## Sc$_{2}$Se$_{2}$Te, 2D slab
DFT (PBE) results
a-axis lattice constant: 3.950 Å
mean nearest-neighbour distance: 2.754 Å
thickness t measured between outermost atomic centres: 6.475 Å
shortest Sc–X distance (X in the first shell): 2.629 Å
maximum first-shell bond length around scandium: 2.889 Å

## Zn₂AsBr (R-3m, #166)
DFT (PBE) results
stiffness matrix element C44: 9.48 GPa

## molybdenum disulfide (MoS$_{2}$), 2D slab
DFT (PBE) results
electron effective mass: 0.46 mₑ

## ZrGeN$_{2}$ (P4/mmm)
DFT (PBEsol) results
K$_{0}$: 198 GPa

## rock-salt indium arsenide (Fm$\bar{3}$m)
r2SCAN+SOC results
DOS within ~0.2 eV of E$_{F}$: 0.540 states/eV per atom
mean Fermi speed: 7.677 10⁵ m/s
Hill shear modulus: 33.34 GPa
Hill Young's modulus E$_{H}$: 86.72 GPa
stiffness matrix element C11: 148.7 GPa
stiffness matrix element C12: 34.38 GPa
lab value: InAs (F-43m): shear modulus 29.5 GPa (isotropic average of measured elastic constants), Young's modulus 74 GPa

## Si$_{5}$C$_{4}$Ge (Cm)
PET-OMAD-S (machine-learned potential) results
formation energy from the elements: -0.02 eV atom⁻¹

## B$_{2}$Al$_{4}$N$_{3}$Sb$_{3}$ (P3m1)
r2SCAN+rVV10 results
mass density: 4.652 g cm⁻³
mean nearest-neighbour distance: 2.046 Å
a-axis lattice constant: 3.008 Å
cell length c: 24.45 Å
mean first-shell distance ⟨R⟩ for the B site: 1.706 Å

## TaCo2 (Fd-3m)
DFT (PBE) results
net magnetization: 0.15 Bohr magnetons per atom

## TiTaNbN$_{3}$ (Imm2), [010] axis strained uniaxially by +1%
DFT (r2SCAN) results
a-axis lattice constant: 3.055 Å
b: 4.388 Å
cell length c: 9.315 Å
mass density: 9.673 g cm⁻³
mean nearest-neighbour distance: 2.141 Å
shortest Ti–X distance (X in the first shell): 2.078 Å

## La2PbGeO6 (I4/m)
MACE-MPA-0 (machine-learned potential) results
min. optical phonon freq. at Γ (imag. as negative): -186.7 cm⁻¹

## HfSiC2 (P63mc)
DFT (r2SCAN) results
formation energy from the elements: -0.19 eV atom⁻¹

## α-mercury sulfide, -1% isotropic strain within the (0001) plane
revPBE+D3(BJ) results
strain energy per atom: 0.643 meV per atom
mean biaxial stress (tension positive): -0.474 GPa